First-principles data

## D019 Fe3Ge (P63/mmc), spins up-up-down-down
mBEEF results
average DOS within approximately ±0.4 eV of the Fermi level: 0.692 states/eV per atom
maximum atom-resolved spin moment: 2.503 μ_B
measured: Fe3Ge (hexagonal kagome, Mn3Sn type, P63/mmc): ordered moment = 2 μB (for Fe)

## CuInSbS₄ (Imma, #74)
PBEsol results
average DOS within approximately ±0.4 eV of the Fermi level: 0.293 states/eV per atom
shear modulus (VRH average): 27.82 GPa
VRH Young's modulus: 74.61 GPa
νH: 0.341
longitudinal wave velocity of the polycrystalline aggregate: 4.860 km s⁻¹
transverse wave speed cT in a polycrystalline solid: 2.387 km s⁻¹

## Cd₂GeSiAs₄ (P1, #1), same cell size and shape as Hg₂GeSiAs₄
PBEsol results
average DOS within approximately ±0.4 eV of the Fermi level: 0.216 states/eV per atom

## BiO₂ (P4₂/mnm, #136), initial structure: rutile
M06-SX results
average DOS within approximately ±0.4 eV of the Fermi level: 0.243 states/eV per atom

## Rh₅RuAl₆ (Cmmm, #65)
optB86b-vdW results
average DOS within approximately ±0.4 eV of the Fermi level: 0.180 states/eV per atom

## Co2PdPtFe8 (C2/m)
PBEsol results
average DOS within approximately ±0.4 eV of the Fermi level: 1.014 states/eV per atom
spin polarisation near the Fermi level: -39.61 %
maximum atom-resolved spin moment: 2.648 μ_B

## Pb₇SiC₄ (P3m1, #156), under an applied pressure of 4 GPa
r²SCAN+rVV10 results
average DOS within approximately ±0.4 eV of the Fermi level: 0.292 states/eV per atom

## Ti₂SnPtS₈ (P2/m, #10), (001) plane strained biaxially by +1%
r²SCAN+D3(BJ) results
average DOS within approximately ±0.4 eV of the Fermi level: 0.151 states/eV per atom
strain energy Es: 1.921 meV per atom
mean in-plane stress (negative in compression): 1.557 GPa

## Hf₂ZrCr₃N₆ (P6̄2m, #189)
HSEsol results
remark: doubtful: the average over energy may be far from the value at the Fermi level itself, and can even change the other way
average DOS within approximately ±0.4 eV of the Fermi level: 0.307 states/eV per atom

## MnFe3Ni8 (Fmmm)
EV93 results
average DOS within approximately ±0.4 eV of the Fermi level: 0.861 states/eV per atom
spin polarisation near the Fermi level: -45.14 %
maximum atom-resolved spin moment: 3.132 μ_B

## Ta₃VC₂P₂ (P3̄m1, #164)
LDA results
average DOS within approximately ±0.4 eV of the Fermi level: 0.378 states/eV per atom

## In₅AlP₃Sb₃ (Amm2, #38)
BEEF-vdW results
average DOS within approximately ±0.4 eV of the Fermi level: 0.398 states/eV per atom

## Mg₆Pd₄ZnCdSi₄ (Cm, #8)
r2SCAN results
average DOS within approximately ±0.4 eV of the Fermi level: 0.256 states/eV per atom

## Hf2CoIn (P4/mmm), spins alternating (110) planes
HSE06 results
average DOS within approximately ±0.4 eV of the Fermi level: 0.633 states/eV per atom
maximum atom-resolved spin moment: 1.706 μ_B

## Ti₆Nb₃FeIr₂ (Cmmm, #65)
r2SCAN results
average DOS within approximately ±0.4 eV of the Fermi level: 0.855 states/eV per atom
spin polarisation near the Fermi level: 5.33 %
maximum atom-resolved spin moment: 1.625 μ_B

## MnOs₆Ga₆ (Immm, #71), same cell size and shape as MnFe₆Ga₆
r2SCAN results
average DOS within approximately ±0.4 eV of the Fermi level: 0.748 states/eV per atom
spin polarisation near the Fermi level: -2.27 %
maximum atom-resolved spin moment: 4.133 μ_B

## Ir₇Ge₃Si (P6̄m2, #187)
r2SCAN results
average DOS within approximately ±0.4 eV of the Fermi level: 0.502 states/eV per atom

## CaY₂Au₂AgIn₃ (Cm, #8)
r2SCAN results
average DOS within approximately ±0.4 eV of the Fermi level: 0.426 states/eV per atom
energy relative to the ordered Amm2 structure: -3.657 meV per atom

## AuPd₅Sn₆ (P3̄m1, #164)
PBEsol results
average DOS within approximately ±0.4 eV of the Fermi level: 0.401 states/eV per atom

## WRu6Ti5 (Cmmm)
PBEsol results
average DOS within approximately ±0.4 eV of the Fermi level: 0.759 states/eV per atom

## C₈H₆N₂O₂Te₄ (P1̄, #2), (010) plane strained biaxially by -1.5%
r²SCAN+D3(BJ) results
average DOS within approximately ±0.4 eV of the Fermi level: 0.086 states/eV per atom
strain energy Es: 0.877 meV per atom
mean in-plane stress (negative in compression): -0.637 GPa

## Ba₂FeO₅ (I4mm, #107), up-up-down magnetic order
LDA results
remark: doubtful: the average over energy may be far from the value at the Fermi level itself, and can even change the other way
average DOS within approximately ±0.4 eV of the Fermi level: 0.439 states/eV per atom

## Ru₆Al₄SiGe (C2/m, #12), uniaxial strain ∥ [100]: +0.5%
PBEsol results
average DOS within approximately ±0.4 eV of the Fermi level: 0.567 states/eV per atom
strain energy Es: 0.316 meV per atom
uniaxial stress (tension positive): 1.593 GPa

## ZrMo₃Se₂Te₆ (P3m1, #156)
N12 results
average DOS within approximately ±0.4 eV of the Fermi level: 0.312 states/eV per atom